Computed values

compound & symmetry & case & theory & remark & result & observed \\
\hline
TaNb2Ni2Al7 & Cm & at 8 GPa & AM05 & - & N(E) within ~0.4 eV of EF 0.583 states/eV per atom & - \\
rhombohedral Ge₃Bi₂Te₆ & R3m & uniaxially strained by -0.75% along [112̄0] & HSE06 & - & theoretical electronic band gap 0.00 eV & unstrained Ge3Bi2Te6 (R-3m): band gap 0.24 eV (0 K) \\
hexagonal TiO (titanium monoxide) & P6̄2m & +0.75% isotropic strain within the (0001) plane & PET-OMat-S (machine-learned potential) & - & strain-induced change in total energy 1.663 meV/atom; average in-plane stress (σxx + σyy)/2 (tensile > 0) 3.334 GPa & - \\
trigonal Ti₆O & P3̄1c & (101̄0)-plane biaxial strain: +3.6%, cell clamped out of plane & PBEsol & - & N(E) within ~0.4 eV of EF 0.938 states/eV per atom; strain-induced change in total energy 33.89 meV/atom; average in-plane stress (σxx + σyy)/2 (tensile > 0) 9.793 GPa & - \\
orthorhombic Sc₂TiO₅ & Cmcm & (001)-plane biaxial strain: +2.4%, cell clamped out of plane & HSE06 & - & theoretical minimum direct band gap 4.816 eV & - \\
orthorhombic Zr₂TaVGe₂ & Immm & - & HSE06 & - & volume per atom 17.6 A^3/atom & - \\
rhombohedral Pb₂MgSnS₄ & R3̄m & - & TM & doubtful: it includes the strain energy of another functional's geometry & enthalpy of formation -0.77 eV per atom & - \\
monoclinic C₇H₄F₂Se & P2₁/m & - & DD-RSH-CAM & - & theoretical minimum direct band gap 3.082 eV & - \\
tetragonal NbTi₃P₂ & I4mm & - & r2SCAN+SOC & - & enthalpy of formation -1.07 eV per atom & - \\
rhombohedral Cd₇S₂SeTe₄ & R3m & - & PBEsol & - & N(E) within ~0.4 eV of EF 0.275 states/eV per atom & - \\
rhombohedral BiFeO3 & R3c & - & r2SCAN+rVV10 & - & me* 3.43 m₀ & - \\
monoclinic C₅FeO₅ & C2/c & - & rev-vdW-DF2 & - & volume per atom 15.1 A^3/atom & volume 16.01 Å³/atom (diffraction) \\
C40H24S2 & P-1 & - & rVV10 & - & lattice parameter along the a axis 7.326 Å; unit-cell parameter b 8.554 Å; c lattice constant 11.68 Å; ρ 1.417 g/cm^3; nearest-neighbor distance averaged over all atoms 1.183 Å; minimum first-shell distance around C 1.086 Å & a = 7.505, b = 8.63, c = 11.651 Å (single crystal, 200 K, single-crystal X-ray diffraction, on the paper's own axes) \\
rhombohedral KNbO3 & R3m & +2% biaxial strain in the (10-10) plane, other dimensions held & PBEsol & - & strain-induced change in total energy 8.218 meV/atom; average in-plane stress (σxx + σyy)/2 (tensile > 0) 5.142 GPa & - \\
Sr3MgFe2O9 & P3m1 & - & PBEsol & - & highest spin moment of any atom 2.231 Bohr magnetons & - \\
Co2Cu5 & R-3m & - & optPBE-vdW & - & theoretical electronic band gap 0.00 eV & - \\
tetragonal LuTaO₄ (lutetium tantalate) & I4₁/a & pressurized to 20 GPa & r2SCAN & doubtful & hole conductivity effective mass (directional harmonic mean) 2.005 m₀ & - \\
orthorhombic VGe₂ (vanadium digermanide) & Fddd & - & PET-OMAD-S (machine-learned potential) & - & volume per atom 14.2 A^3/atom & - \\
orthorhombic VRh & Cmmm & - & r2SCAN & - & N(E) within ~0.2 eV of EF 0.598 states/eV per atom; average band velocity magnitude at EF 3.103 10⁵ m/s & - \\
Al3B2P5 & I-4m2 & - & LDA & - & theoretical electronic band gap 0.47 eV & - \\
monoclinic CuNCO & P2₁/m & -0.75% isotropic strain within the (001) plane & rev-vdW-DF2 & doubtful: it relaxed to a cell whose proportions differ from the given one's by over 8% & me* 1.08 m₀ & - \\
tetragonal Na₂PbF₂I₄ & I4/mmm & - & r2SCAN & - & me* 0.29 m₀ & - \\
ZnAl2O4 spinel & Fd-3m & - & LAK & doubtful & hole conductivity effective mass (directional harmonic mean) 0.955 m₀ & - \\
tetragonal Ir₂Ni₃ & I4/mmm & - & PET-OMat-S (machine-learned potential) & - & volume per atom 12.4 A^3/atom & - \\
Rb2Te5 & C2/m & - & r2SCAN & - & enthalpy of formation -0.65 eV per atom & - \\
orthorhombic HfZrTaNbSn₂ & Aem2 & - & HSE06 & doubtful: it includes the strain energy of another functional's geometry & energy relative to the ordered C2 structure 0.763 meV/atom & - \\
rhombohedral BiAsSe₂Te & R3̄m & - & r2SCAN+D3(BJ) & - & hole conductivity effective mass (directional harmonic mean) 0.429 m₀ & - \\
tetragonal CdTe (cadmium telluride) & P4₂/mnm & - & TASK & - & theoretical electronic band gap 2.17 eV & CdTe (phase not stated): band gap 1.5 eV (rounded value) \\
cubic RhPt₇ & Fm3̄m & - & r2SCAN & - & N(E) within ~0.2 eV of EF 1.903 states/eV per atom & - \\
2H-TaTe2 & P63/mmc & - & PET-MAD-S 1.6 (machine-learned potential) & doubtful: it includes the strain energy of another functional's geometry & enthalpy of formation -0.41 eV per atom & - \\
orthorhombic TaNb₂C & Cmmm & - & LDA & doubtful: it includes the strain energy of another functional's geometry & enthalpy of formation -0.31 eV per atom & - \\
hexagonal TaPbSe₂ & P6₃/mmc & - & PBEsol & - & elastic stiffness coefficient c33 161.5 GPa; elastic stiffness coefficient c44 6.22 GPa; isotropic Poisson ratio (VRH) 0.341 & - \\